DFT-PBEsol run on Mg2AsI (R3m), -1.5% biaxial strain in the (0001) plane finished: strain normal to the (0001) plane = 1.052 %
PBE+D3(BJ) run on β-lithium aluminide (Fd3̄m), +3% uniaxial strain along [001] finished: volume = 15 Å³/atom
DFT-PBEsol run on cubic barium bismuthate (Fm3̄m) finished: density = 7.876 g/cm³, mean distance to the nearest neighbour = 2.332 Å, lattice constant a = 8.729 Å, shortest distance from Bi to another atom = 2.131 Å; vs lab value: a = 8.776 Å (diffraction); BaBiO3 (orthorhombic): density 7.88 g/cm³
DFT-PBE run on B2 ScRu (Pm-3m) finished: volume = 17 Å³/atom; vs lab value: volume 16.43 Å³/atom (diffraction)
Tersoff (force field) run on SiGe (Pmna), -3% biaxial strain in the (001) plane finished: energy relative to the unstrained cell = 18.57 meV/atom, mean in-plane stress, positive in tension = -4.759 GPa
DFT-PBE run on LuAP (LuAlO₃) (Cm) finished: volume = 12 Å³/atom
PET-OMAD-S (machine-learned potential) run on Hf₂ZrTiSi₄ (Pm) finished: energy of formation = -0.9 eV/atom
DFT-PBEsol run on ScNiSb (F-43m), on the lattice of LuNiSb finished: net moment = 0.0 μB/atom